Computed values

Compound & Space group & Case & Theory & Average volume per atom [Å³ per atom] & experiment \\
\hline
scheelite-type YVO₄ & - & +1.2% biaxial strain parallel to (100) & DFT-PBEsol & 11.8 & unstrained YVO4 (I41/amd): volume 13.28 Å³/atom (diffraction) \\
V₆WNb & P4/mmm & - & DFT-PBEsol & 13.9 & - \\
TaCoGe & P4₂/mmc & - & MACE-MPA-0 (machine-learned potential) & 15.9 & - \\
rock salt TaC & Fm3̄m & -1.6% biaxial strain parallel to (001) & MACE-MPA-0 (machine-learned potential) & 10.9 & unstrained TaC (Fm-3m): volume 11.04 Å³/atom (diffraction) \\
Pd₂MnGa & Fm3̄m & 10 GPa & MACE-MPA-0 (machine-learned potential) & 14.1 & - \\
CV2 & P-3m1 & +2% biaxial strain in the (11-20) plane & DFT-PBEsol & 10.9 & unstrained CV2 (Pbcn): volume 10.99 Å³/atom (diffraction) \\
CaPdSi₂Ge & I4mm & - & DFT-HSE06 & 18.3 & - \\
Ni3Au2Ga2 & R-3m & - & DFT-PBEsol & 13.7 & - \\
chalcopyrite AgAlS₂ & I4̄2d & - & DFT (LDA) & 20.1 & volume 20.80 Å³/atom (diffraction) \\
fcc Rn & - & - & rVV10 & 59.0 & - \\
LuCuO₂ & R3̄m & - & DFT-r2SCAN & 14.6 & - \\
Ga₄PBi₃ & P4̄3m & - & DFT-PBEsol & 28.4 & - \\
Xe & P6₃/mmc & - & SCAN+rVV10 & 57.7 & - \\
NpCuNO & P4/nmm & - & MACE-MPA-0 (machine-learned potential) & 12.2 & - \\
Cs2HgTe2 & C2/m & - & DFT-PBEsol & 49.3 & - \\
CaAuIn3 & I4mm & - & MACE-MPA-0 (machine-learned potential) & 26.3 & - \\
ZnLa₅S₈ & I4̄ & - & r2SCAN+SOC & 23.8 & - \\
NbW₆Al & P4/mmm & - & DFT-PBEsol & 15.8 & - \\
C₄N₅S₃ & P1̄ & 1.5 GPa & r2SCAN+rVV10 & 12.5 & C4N5S3 (P-1) at ambient pressure: volume 13.91 Å³/atom (293 K, diffraction) \\
Mn₂Co₂₁B₆ & Fm3̄m & -1.5% biaxial strain parallel to (001) & PET-OMat-S (machine-learned potential) & 9.5 & - \\
SrSnO₃ & Imma & +1% biaxial strain parallel to (100) & DFT-r2SCAN & 13.5 & unstrained SrSnO3 (Pnma): volume 13.07 Å³/atom (diffraction) \\
Cs2Sr2STe2 & C2/m & - & DFT-r2SCAN & 47.0 & - \\
C8H8I4 & P21/c & - & HSE06+D3 & 16.0 & - \\
YScSe & P4/nmm & -0.8% biaxial strain parallel to (001) & DFT-r2SCAN & 21.7 & - \\